Simulation summary

Calculations on barium magnesium tetrafluoride (space group #36) with r2SCAN (remark: without LO-TO splitting) yield a maximum zone-center phonon frequency (no LO-TO splitting) of 515 cm-1. With r2SCAN, we obtain for orthorhombic zinc germanium dinitride (space group #33) (remark: without LO-TO splitting) a maximum zone-center phonon frequency (no LO-TO splitting) of 785 cm-1. Measurements on it find a highest zone-centre phonon of 785.9 cm⁻¹ (single crystal, polarized micro-Raman). Calculations on Mg2CdSe3 (space group Cc) with HSEsol (remark: without LO-TO splitting) yield a maximum zone-center phonon frequency (no LO-TO splitting) of 301 cm-1. Calculations on lutetium digermanate (space group #12) with HSE06 (remark: without LO-TO splitting) yield a maximum zone-center phonon frequency (no LO-TO splitting) of 993 cm-1.